First-principles data

BaV3O8 [P21/m] by r²SCAN+U -> crystal density 4.29 g/cm3, signed distance to the hull of all other phases (positive above) -16 meV per atom
AgAlTeSe [Cc] by r²SCAN+rVV10 -> crystal density 5.22 g/cm3, signed distance to the hull of all other phases (positive above) 25 meV per atom, cohesive energy 3.57 eV atom⁻¹
Mn3Ga [I4/mmm], (100) surface by r2SCAN -> electron work function 4.3 eV
MgNi2Sb [P63/mmc] by r2SCAN -> ΔEf -0.2 eV atom⁻¹
As4 Li7 V1 [C2/c, #15] by r2SCAN -> shear modulus G 30 GPa, modulus of elasticity 72 GPa
Pd13Se2 [P-1], (212) surface by r2SCAN -> electron work function 5.0 eV
CrZrTe4 [P2/m] by rev-vdW-DF2 (remark: the magnetic order is undecided) -> largest local moment 2.73 μ_B, magnetization 0.18 T, magnitude of the spin polarisation P at the Fermi energy 52 %, ferromagnetic stabilization energy relative to the lowest competing magnetic order 5 meV per magnetic atom
ErVO3 [Pnma] by r²SCAN+U -> OH adsorption free energy -0.87 eV, OER overpotential 1.69 V, free energy change from *OH to *O 0.25 eV, unsigned offset of the step free energy ΔG(OH → O) from 1.6 eV 1.35 eV
Ag1 Lu1 Sb2 [P4/nmm, #129] by r2SCAN -> volume 24 Å^3/atom
BaZnP2O7 [P-1] by HSE06 -> computed minimum direct band gap 6.51 eV, computed energy gap including spin-orbit interaction 6.51 eV
SrV8O18 [P2/c] by r²SCAN+U -> volume 13 Å^3/atom
Fe1 Mg4 O5 [C2/m, #12] by r²SCAN+U -> B0 159 GPa [experimental value: Mg0.8Fe0.2O (alloy, rock-salt, Fm-3m): bulk modulus 158 GPa (300 K, isothermal, second-order Birch-Murnaghan fit, X-ray diffraction)]
Y5Si3 [P63/mcm] by r²SCAN, for its lowest face -> specific surface energy 1.18 J m-2, workfunction ϕ 3.39 eV [experimental value: work function 3.5 eV]
Mg1 O10 Ti5 [P2₁, #4] by r²SCAN+U -> largest local moment 0.63 μ_B, magnetization 0.00 T
Ti₂InN MAX phase, (101̄0)-oriented surface by RPBE -> energy of nitrogen adsorption with the revised Perdew–Burke–Ernzerhof (RPBE) functional -0.94 eV
ErCu4P2 [P42/mnm] by r2SCAN -> B0 136 GPa